Computed values

| Compound | Symmetry | System | Method | Remark | Result | measured |
|---|---|---|---|---|---|---|
| rhombohedral GaGeSe | R-3m, rhombohedral | - | rVV10 | - | volume per atom 25.4 Å³ per atom | - |
| hexagonal SnInCu | P63mc, hexagonal | in the AuInSn lattice | DFT-LDA | - | N(E) within ~0.2 eV of EF 0.481 states/eV per atom | - |
| tetragonal SnC | P42/mnm, tetragonal | - | rev-vdW-DF2 | - | wavenumber of the lowest-lying optical phonon at the Brillouin zone centre (negative if imaginary) 41.93 cm^-1 | - |
| trigonal InRbAsH | P3m1, trigonal | - | DFT (PBEsol) | - | volume per atom 25.6 Å³ per atom | - |
| SnCdTe2 | P3m1 | - | optB86b-vdW | - | computed bandgap energy 0.26 eV | - |
| rhombohedral SrLi2Na2P2 | R-3m, rhombohedral | - | DFT-LDA | - | E_form -0.73 eV per atom | - |
| tetragonal ordered Mg0.5Zn0.5SnSe2 | P-42m, tetragonal | - | PET-OMat-S (machine-learned potential) | - | wavenumber of the lowest-lying optical phonon at the Brillouin zone centre (negative if imaginary) 38.75 cm^-1 | - |
| wurtzite AlAs | P63mc, hexagonal | - | DD-PBE0 | doubtful: the k-points may have missed a band edge, or a crossing of bands | computed bandgap energy 2.30 eV | AlAs (zincblende, F-43m): band gap 2.15 eV (298 K) |
| monoclinic KRbCsAt3 | C2/m, monoclinic | - | PBE0 | - | computed bandgap energy 4.55 eV | - |
| Ba2WO5 | Pnma | +3.6% uniaxial strain along [100], other dimensions held | r2SCAN meta-GGA | doubtful: two programs disagree under PBEsol | strain-induced change in total energy 7.028 meV/atom | - |
| cubic NiIrNb6 | Pm-3, cubic | - | DFT (PBEsol) | - | volume per atom 16.3 Å³ per atom | - |
| monoclinic ordered Mg1.5Zn0.5SiO4 | Cm, monoclinic | +2% uniaxial strain parallel to [001] | HSE06 hybrid DFT | - | computed bandgap energy 5.52 eV | - |
| hexagonal TaZrP | P-62m, hexagonal | - | DFT (PBEsol) | doubtful | electron-phonon resistivity at 300 K 170.6 uOhm cm | - |
| NbRu2Al | Fm-3m | - | DFT (PBEsol) | - | a-axis length 6.125 Å; ρ 9.308 g/cm³; mean nearest-neighbour distance 2.652 Å | a = 6.15 Å (295 K, powder X-ray diffraction) |
| CdBe4S2Se3 | Imm2 | -1.5% uniaxial strain along [010] | r2SCAN meta-GGA | - | distance from Cd to its farthest first-shell neighbor 2.599 Å; average lateral strain 0.326 % | - |
| ScInWO6 | P-31c | - | MACE-MPA-0+D3(BJ) (machine-learned potential) | - | volume per atom 12.2 Å³ per atom | - |
| monoclinic Ge4Si3C | Pm, monoclinic | biaxially strained by -2.4% in the (100) plane | PET-OMat-S (machine-learned potential) | - | volume per atom 18.4 Å³ per atom | - |
| tetragonal PdNbTa | P4/nmm, tetragonal | - | DFT-LDA | - | N(E) within ~0.2 eV of EF 0.754 states/eV per atom | - |
| CsRb3Ni2O4 | Amm2 | - | DFT (PBEsol) | - | volume per atom 23.0 Å³ per atom | - |
| monoclinic HfCaSiO5 | C2/c, monoclinic | - | r2SCAN meta-GGA | - | volume per atom 12.7 Å³ per atom | - |
| RbCdCl3 | P63/mmc | - | r2SCAN meta-GGA | without LO-TO splitting | highest optical phonon frequency at Γ 261 cm^-1 | - |
| rhombohedral InYSe2 | R-3m, rhombohedral | - | SOGGA | - | E_form -1.24 eV per atom | - |
| monoclinic WNb3B4 | Cm, monoclinic | - | r2SCAN meta-GGA | - | E_form -0.76 eV per atom | - |
| hexagonal SnTi2 | P63/mmc, hexagonal | at a pressure of 8 GPa | HSE06 hybrid DFT | without LO-TO splitting | highest optical phonon frequency at Γ 322 cm^-1 | - |
| B2 AlRu | - | - | vdW-DF-cx | - | N(E) within ~0.2 eV of EF 0.804 states/eV per atom; mean Fermi velocity ⟨vF⟩ 5.515 10⁵ m/s | - |
| W2MoCr | Fm-3m | on the lattice of V2MoCr | DFT-LDA | - | N(E) within ~0.2 eV of EF 0.496 states/eV per atom; mean Fermi velocity ⟨vF⟩ 4.124 10⁵ m/s; maximum site-projected spin moment 0.000 μ_B | - |
| chalcopyrite CdGeP2 | - | biaxially strained by -3% in the (110) plane | HISS | - | wavenumber of the lowest-lying optical phonon at the Brillouin zone centre (negative if imaginary) 68.74 cm^-1 | - |
| tetragonal TaLaN2Te | P4mm, tetragonal | - | r2SCAN meta-GGA | - | E_form -1.43 eV per atom | - |
| KAgO2 | C2/c | +0.5% biaxial strain in the (001) plane | r2SCAN meta-GGA | - | a-axis length 6.786 Å; unit cell dimension b 8.556 Å; c 5.793 Å; ρ 3.749 g/cm³; mean nearest-neighbour distance 2.175 Å; smallest first-neighbour distance of potassium 2.694 Å | - |
| orthorhombic CaBa2S3 | Immm, orthorhombic | - | DD-r2SCANH | - | computed bandgap energy 3.67 eV | - |
| trigonal Cu2LaSrP2 | P-3m1, trigonal | - | r2SCAN meta-GGA | - | E_form -1.05 eV per atom | - |
| rhombohedral InCsCl2 | R-3m, rhombohedral | - | DFT-LDA | - | E_form -1.52 eV per atom | - |